Simulation summary

TlPbZrTaO6 (R3m, rhombohedral) (element: Zr) was studied in harmonic phonons in HSE06 (as a correction to r2SCAN's), where its minimum Γ-point optical mode frequency with the HSE06 hybrid functional (imaginary modes negative) equals 50 cm⁻¹, its HSE06 highest zone-center phonon frequency without the non-analytical correction equals 853 cm⁻¹, its wavenumber of the softest cell-doubling phonon with the HSE06 hybrid functional (negative when imaginary) equals 27 cm⁻¹, its wavenumber of the largest imaginary mode at the HSE06 level (written as negative, 0 if absent) equals 0 cm⁻¹, its highest HSE06 phonon frequency equals 856 cm⁻¹ and its mean phonon wavenumber at the HSE06 level equals 283 cm⁻¹. When Sr2MgWO6 (I4/m) is measured, the highest zone-centre phonon is 857 cm⁻¹ (powder, Raman). Within harmonic phonons in HSE06 (as a correction to r2SCAN's), Sr2MgWO6 (I4/m) (element: Mg) is found to have a minimum Γ-point optical mode frequency with the HSE06 hybrid functional (imaginary modes negative) of -11 cm⁻¹, a HSE06 highest zone-center phonon frequency without the non-analytical correction of 870 cm⁻¹, a wavenumber of the softest cell-doubling phonon with the HSE06 hybrid functional (negative when imaginary) of 21 cm⁻¹ and a highest HSE06 phonon frequency of 870 cm⁻¹. NiPtP4 (P21/c, monoclinic) (element: Pt) was studied in HSE06, harmonic, where its minimum Γ-point optical mode frequency with the HSE06 hybrid functional (imaginary modes negative) equals 127 cm⁻¹, its HSE06 highest zone-center phonon frequency without the non-analytical correction equals 530 cm⁻¹, its wavenumber of the softest cell-doubling phonon with the HSE06 hybrid functional (negative when imaginary) equals 92 cm⁻¹, its wavenumber of the largest imaginary mode at the HSE06 level (written as negative, 0 if absent) equals 0 cm⁻¹, its highest HSE06 phonon frequency equals 547 cm⁻¹ and its mean phonon wavenumber at the HSE06 level equals 314 cm⁻¹. LiPaO3 (Cmcm, orthorhombic) (element: O) was studied in harmonic phonons in HSE06 (as a correction to r2SCAN's), where its minimum Γ-point optical mode frequency with the HSE06 hybrid functional (imaginary modes negative) equals 69 cm⁻¹, its HSE06 highest zone-center phonon frequency without the non-analytical correction equals 657 cm⁻¹, its wavenumber of the softest cell-doubling phonon with the HSE06 hybrid functional (negative when imaginary) equals 33 cm⁻¹, its wavenumber of the largest imaginary mode at the HSE06 level (written as negative, 0 if absent) equals 0 cm⁻¹, its highest HSE06 phonon frequency equals 718 cm⁻¹ and its mean phonon wavenumber at the HSE06 level equals 354 cm⁻¹. La2ZnSnO6 (P21/c, monoclinic) (element: Sn) was studied in harmonic phonons in HSE06 (as a correction to r2SCAN's), where its minimum Γ-point optical mode frequency with the HSE06 hybrid functional (imaginary modes negative) equals 80 cm⁻¹, its HSE06 highest zone-center phonon frequency without the non-analytical correction equals 648 cm⁻¹, its wavenumber of the softest cell-doubling phonon with the HSE06 hybrid functional (negative when imaginary) equals 61 cm⁻¹, its wavenumber of the largest imaginary mode at the HSE06 level (written as negative, 0 if absent) equals 0 cm⁻¹, its highest HSE06 phonon frequency equals 648 cm⁻¹ and its mean phonon wavenumber at the HSE06 level equals 297 cm⁻¹. PbZrO3 (P4/nmm, tetragonal) (element: Zr) was studied in harmonic phonons in HSE06+D3 (as a correction to r2SCAN+rVV10's) (remark: relaxed again to a c axis 8% shorter than its try's), where its minimum Γ-point optical mode frequency with the HSE06 hybrid functional (imaginary modes negative) equals 56 cm⁻¹, its HSE06 highest zone-center phonon frequency without the non-analytical correction equals 674 cm⁻¹, its wavenumber of the softest cell-doubling phonon with the HSE06 hybrid functional (negative when imaginary) equals -176 cm⁻¹, its wavenumber of the largest imaginary mode at the HSE06 level (written as negative, 0 if absent) equals -176 cm⁻¹ and its highest HSE06 phonon frequency equals 682 cm⁻¹. Within harmonic phonons in HSE06 (as a correction to r2SCAN's, with PBEsol+U's Born charges), V2P2O7 (C2/m, monoclinic) (element: V) is found to have a minimum Γ-point optical mode frequency with the HSE06 hybrid functional (imaginary modes negative) of 120 cm⁻¹, a HSE06 highest zone-center phonon frequency without the non-analytical correction of 1175 cm⁻¹, a wavenumber of the softest cell-doubling phonon with the HSE06 hybrid functional (negative when imaginary) of -14 cm⁻¹ and a highest HSE06 phonon frequency of 1254 cm⁻¹. Within harmonic phonons in HSE06 (as a correction to r2SCAN's), MgO2 (Pa-3, cubic) is found to have a minimum Γ-point optical mode frequency with the HSE06 hybrid functional (imaginary modes negative) of 229 cm⁻¹, a HSE06 highest zone-center phonon frequency without the non-analytical correction of 982 cm⁻¹, a minimum HSE06 phonon frequency at q-points that double the primitive cell (imaginary shown as negative) of 164 cm⁻¹, a wavenumber of the largest imaginary mode at the HSE06 level (written as negative, 0 if absent) of 0 cm⁻¹, a highest HSE06 phonon frequency of 982 cm⁻¹ and a mean phonon wavenumber at the HSE06 level of 431 cm⁻¹. Within harmonic phonons in HSE06 (as a correction to r2SCAN's), Si4B12O13 (P-3m1, trigonal) is found to have a minimum Γ-point optical mode frequency with the HSE06 hybrid functional (imaginary modes negative) of 51 cm⁻¹, a HSE06 highest zone-center phonon frequency without the non-analytical correction of 1485 cm⁻¹, a wavenumber of the softest cell-doubling phonon with the HSE06 hybrid functional (negative when imaginary) of 45 cm⁻¹, a wavenumber of the largest imaginary mode at the HSE06 level (written as negative, 0 if absent) of 0 cm⁻¹, a phonon ω_max (HSE06) of 1485 cm⁻¹ and a mean phonon wavenumber at the HSE06 level of 663 cm⁻¹.